First-principles data

Mg2SiO4 [Cmc21], interstitial Mg by hybrid DFT (HSE06) (remark: further charges may be stable) => trap level Et − Ev (2+/0) 4.35 eV, trap depth Ec − Et (2+/0) 2.39 eV
Y(0001)/ML Bi2Se3 by r2SCAN+rVV10 with HSE06 band edges (remark: the sheet didn't stay whole; this method failed a lab check: a barrier's change between two contacts, against spectra) => n-type Schottky barrier height -0.829 eV
SeO2 [P42/mbc], holes by r2SCAN + spin-orbit coupling => largest ratio of power factor to scattering time at 900 K 38 ×10¹⁰ W/(m K² s)
CdI2-type SnSe2, niobium at the tin position by r2SCAN+rVV10 with HSE06 band edges => trap depth Ec − Et (0/−) 0.14 eV
Sn4Cu3CaO12 [Im-3, #204], calculated at 600 K by DFT (r2SCAN) => frequency at 50% cumulative lattice thermal conductivity 60 cm⁻¹, frequency at 90% cumulative lattice thermal conductivity 281 cm⁻¹
PtIrCeSi2 [P4/nmm, #129], Ir-193 Moessbauer spectrometry by DFT (r2SCAN) => δ(Ir) relative to metallic Ir -0.06 mm/s, ΔEQ(Ir) -0.98 mm/s, principal EFG component Vzz at the Ir site -6.33 ×10²¹ V/m², (Vxx − Vyy)/Vzz at the Ir site 0.04
Ir2Mg2B [Cmmm, #65] by DFT (r2SCAN) => unsigned quadrupole coupling constant (QCC) of Ir 441 MHz, highest ν_NQR(Ir) 242 MHz
CrCaSi4O10 [P4/ncc, #130], calculated at 300 K by r2SCAN+U => κph 2.3 W/mK, lattice contribution to thermal conductivity in the isotopically pure limit 2.3 W/mK, phonon thermal conductivity κph in grains of size 100 nm 2.1 W/mK, lattice thermal diffusivity αL 1.1 mm²/s, anharmonic linewidth/frequency (heat-capacity-weighted, %) 2.8
tetragonal Ba2ZnN2(001) grown on orthorhombic BiInO3(110) by r2SCAN+rVV10 with HSE06 band edges (remark: this method missed its lab check) => conduction-band offset (Ba2ZnN2 minus BiInO3) -0.98 eV
In2IrMg6 [Immm, #71], Ir-193 Moessbauer spectrometry by DFT (r2SCAN) => ΔEQ(Ir) -1.03 mm/s, principal EFG component Vzz at the Ir site -6.67 ×10²¹ V/m², (Vxx − Vyy)/Vzz at the Ir site 0.06
alpha-GeTe by MS2 => shear modulus (isotropic average) 36.2 GPa, isotropic Young's modulus 85.4 GPa, ν_iso 0.179, elastic stiffness c11 110 GPa, elastic stiffness c12 16.7 GPa, elastic stiffness c13 25.9 GPa [experimental value: shear modulus 20 GPa (resonant ultrasound spectroscopy at room temperature), Young's modulus 58.5 GPa (rhombohedral, ceramic, 300 K, derived from ultrasonic sound velocities), Poisson's ratio 0.25 (rhombohedral, ceramic, 300 K, derived from ultrasonic sound velocities)]
Ir2Co3 [C2/m, #12], Ir-193 Moessbauer spectrometry by DFT (r2SCAN) => ΔEQ(Ir) -0.66 mm/s, principal EFG component Vzz at the Ir site -3.97 ×10²¹ V/m², (Vxx − Vyy)/Vzz at the Ir site 0.66